Calculated properties

| formula | symmetry | case | measured | functional | result |
|---|---|---|---|---|---|
| Ti2Cu | P21/m | - | - | DFT-r2SCAN | density 5.851 g/cm³; mean distance to the nearest neighbour 2.611 Å; lattice constant a 2.841 Å; lattice constant b 4.396 Å; lattice constant c 7.306 Å; β of the conventional cell 97.85 ° |
| C40 vanadium disilicide | #180 | - | density = 4.627 g/cm³ (X-ray), a = 4.572, c = 6.373 Å (C40) | DFT-r2SCAN | density 4.746 g/cm³; mean distance to the nearest neighbour 2.472 Å; lattice constant a 4.532 Å; lattice constant c 6.321 Å; mean distance from Si to its 10 nearest neighbours 2.560 Å |
| PbCdSn2Te2Se2 | Pmmm | - | - | DFT-r2SCAN | density 6.859 g/cm³; mean distance to the nearest neighbour 3.035 Å; lattice constant a 4.355 Å; lattice constant b 6.170 Å; lattice constant c 8.741 Å; mean distance from Se to its 6 nearest neighbours 3.087 Å |
| Ba2Ca2Ag4AsP3 | #8 | - | - | DFT-r2SCAN | density 5.569 g/cm³; mean distance to the nearest neighbour 2.787 Å; lattice constant a 18.29 Å; lattice constant b 4.449 Å; lattice constant c 7.708 Å; β of the conventional cell 114.9 ° |
| BaScAu2Ga2 | #164 | - | - | DFT-r2SCAN | density 8.571 g/cm³; mean distance to the nearest neighbour 2.834 Å; lattice constant a 4.521 Å; lattice constant c 7.834 Å; mean distance from the Ba site to its 14 nearest neighbours 3.658 Å |
| Tl2HgSiSe4 | I-42m | - | density = 7.39 g/cm³ (tetragonal, X-ray density), a = 8.003, c = 6.688 Å | DFT-r2SCAN | density 6.165 g/cm³; mean distance to the nearest neighbour 2.558 Å; lattice constant a 5.786 Å; lattice constant c 15.34 Å; mean distance from the Tl site to its 4 nearest neighbours 3.175 Å |
| lanthanum trialuminide (LaAl3) | #166 | - | LaAl3 (P63/mmc): density = 4.12 g/cm³ (X-ray density) | DFT-r2SCAN | density 4.321 g/cm³; mean distance to the nearest neighbour 2.878 Å; lattice constant a 5.695 Å; lattice constant c 27.07 Å; shortest distance from Al to another atom 2.728 Å |
| Ir4As4TeSe3 | #146 | - | - | DFT-r2SCAN | density 10.82 g/cm³; mean distance to the nearest neighbour 2.473 Å; lattice constant a 8.574 Å; lattice constant c 10.37 Å; mean distance from Te to its 4 nearest neighbours 2.574 Å; mean distance from Se to its 4 nearest neighbours 2.528 Å |
| Cd4Zn4S5Se3 | #156 | - | - | DFT-r2SCAN | density 4.879 g/cm³; mean distance to the nearest neighbour 2.439 Å; lattice constant a 4.031 Å; lattice constant c 26.80 Å; mean distance from the Cd site to its 4 nearest neighbours 2.561 Å |
| ZnHgTi2O6 | #146 | - | - | DFT-HSE06 | density 6.782 g/cm³; mean distance to the nearest neighbour 1.929 Å; lattice constant a 5.190 Å; lattice constant c 14.41 Å; mean distance from Zn to its 6 nearest neighbours 2.168 Å; mean distance from Hg to its 6 nearest neighbours 2.379 Å |
| Ga3AlSeTeS4 | #8 | - | - | DFT-r2SCAN | density 3.942 g/cm³; mean distance to the nearest neighbour 2.342 Å; lattice constant a 13.00 Å; lattice constant b 3.744 Å; lattice constant c 10.88 Å; β of the conventional cell 114.6 ° |
| Sn3PbS8 | #89 | - | - | DFT-r2SCAN | density 4.949 g/cm³; mean distance to the nearest neighbour 2.402 Å; lattice constant a 6.095 Å; lattice constant c 7.403 Å; mean distance from Pb to its 8 nearest neighbours 3.084 Å; mean distance from Sn to its 8 nearest neighbours 3.042 Å |
| ZrPt2Se4Te2 | #164 | - | - | r2SCAN+rVV10 | density 8.045 g/cm³; mean distance to the nearest neighbour 2.627 Å; lattice constant a 3.840 Å; lattice constant c 17.01 Å; mean distance from the Zr site to its 6 nearest neighbours 2.711 Å |
| HfZr4S3Se7 | #156 | - | - | r2SCAN+D3(BJ) | density 5.364 g/cm³; mean distance to the nearest neighbour 2.634 Å; lattice constant a 3.744 Å; lattice constant c 30.41 Å; mean distance from the Zr site to its 6 nearest neighbours 2.642 Å |
| CaScSeS | #160 | - | - | DFT-r2SCAN | density 3.815 g/cm³; mean distance to the nearest neighbour 2.716 Å; lattice constant a 3.890 Å; lattice constant c 19.54 Å; mean distance from the Sc site to its 6 nearest neighbours 2.707 Å |
| CaVNiSb2 | F222 | - | - | DFT-r2SCAN | density 5.936 g/cm³; mean distance to the nearest neighbour 2.750 Å; mean distance from Ca to its 20 nearest neighbours 3.690 Å |
| TlCuHfSe3 | #63 | - | a = 3.831, b = 14.409, c = 10.124 Å (single crystal, single-crystal X-ray diffraction, on the paper's own axes) | DFT-PBEsol | density 8.361 g/cm³; mean distance to the nearest neighbour 2.591 Å; lattice constant a 3.782 Å; lattice constant b 14.40 Å; lattice constant c 9.971 Å; mean distance from the Tl site to its 12 nearest neighbours 3.434 Å |
| W8Hg | #139 | - | - | DFT-r2SCAN | density 18.82 g/cm³; mean distance to the nearest neighbour 2.704 Å; lattice constant a 9.626 Å; lattice constant c 3.182 Å; mean distance from the W site to its 14 nearest neighbours 2.950 Å |
| BeCd3S4 | #121 | - | - | DFT-r2SCAN | density 4.466 g/cm³; mean distance to the nearest neighbour 2.288 Å; lattice constant a 5.633 Å; lattice constant c 11.12 Å; mean distance from the S site to its first shell of neighbours 2.135 Å |
| Zn4BiTeSBr | #119 | - | - | DFT-r2SCAN | density 6.319 g/cm³; mean distance to the nearest neighbour 2.621 Å; lattice constant a 5.284 Å; lattice constant c 13.37 Å; mean distance from the Zn site to its 6 nearest neighbours 2.809 Å |
| ilmenite magnesium metastannate | - | - | a = 5.25, c = 14.09 Å (ilmenite, X-ray diffraction) | DFT-r2SCAN | density 5.621 g/cm³; mean distance to the nearest neighbour 2.038 Å; lattice constant a 5.265 Å; lattice constant c 14.10 Å; mean distance from Mg to its 6 nearest neighbours 2.127 Å |
| BeCu2GeS4 | I-42m | - | - | DFT-PBEsol | density 4.152 g/cm³; mean distance to the nearest neighbour 2.175 Å; lattice constant a 5.053 Å; lattice constant c 10.56 Å; mean distance from the Ge site to its 4 nearest neighbours 2.266 Å |
| MnSn4 | #229 | - | - | DFT-PBEsol | density 7.175 g/cm³; mean distance to the nearest neighbour 2.710 Å; lattice constant a 6.259 Å; mean distance from the Sn site to its 2 nearest neighbours 2.710 Å |
| Ga4PAs2Sb | #160 | - | - | DFT-r2SCAN | density 5.122 g/cm³; mean distance to the nearest neighbour 2.445 Å; lattice constant a 4.052 Å; lattice constant c 39.77 Å; mean distance from the Ga site to its 4 nearest neighbours 2.485 Å |
| cobalt(III) bromide (CoBr3) | #12 | - | - | r2SCAN+rVV10 | density 5.139 g/cm³; mean distance to the nearest neighbour 2.389 Å; lattice constant a 6.098 Å; lattice constant b 10.56 Å; lattice constant c 6.290 Å; β of the conventional cell 107.6 ° |
| Ca2MgTeS2 | #15 | - | - | DFT-r2SCAN | density 3.349 g/cm³; mean distance to the nearest neighbour 2.781 Å; lattice constant a 7.173 Å; lattice constant b 12.27 Å; lattice constant c 7.139 Å; β of the conventional cell 110.8 ° |
| Zr3CuAl3Si2 | P-62m | - | - | DFT-r2SCAN | density 5.283 g/cm³; mean distance to the nearest neighbour 2.581 Å; lattice constant a 6.737 Å; lattice constant c 3.793 Å; mean distance from the Si site to its 9 nearest neighbours 2.734 Å |
| NaMgBN2 | #119 | - | - | DFT-r2SCAN | density 1.945 g/cm³; mean distance to the nearest neighbour 1.691 Å; lattice constant a 4.071 Å; lattice constant c 8.869 Å; mean distance from the Na site to its 4 nearest neighbours 2.217 Å |
| Nb3CrC4 | Pm-3m | -1% biaxial strain in the (001) plane | - | DFT-r2SCAN | density 7.359 g/cm³; mean distance to the nearest neighbour 2.193 Å; shortest distance from Nb to its first shell of neighbours 2.193 Å; longest distance from Nb to its first shell of neighbours 2.222 Å; strain normal to the (001) plane 0.338 % |
| Na2SrOsO6 | #225 | - | - | DFT-r2SCAN | density 4.580 g/cm³; mean distance to the nearest neighbour 2.130 Å; lattice constant a 8.475 Å; mean distance from the Na site to its 12 nearest neighbours 3.009 Å |
| bromine (Br) | #87 | - | Br2 (orthorhombic, Cmce): density = 4.1 g/cm³ | HSE06+D3 | density 3.263 g/cm³; mean distance to the nearest neighbour 2.328 Å; lattice constant a 12.39 Å; lattice constant c 4.239 Å; mean distance from the Br site to its first shell of neighbours 2.328 Å |
| SnSi3O8 | #65 | - | - | DFT-r2SCAN | density 5.206 g/cm³; mean distance to the nearest neighbour 1.803 Å; lattice constant a 6.021 Å; lattice constant b 6.210 Å; lattice constant c 5.647 Å; mean distance from the Sn site to its 6 nearest neighbours 2.000 Å |